First-principles data

We ran PBE on ScLaO₃ (space group P6̄m2, No. 187) and found that its volume is 19 Å³ per atom. Experiment gives ScLaO3 (Pnma) a volume of 13.31 Å³/atom (diffraction).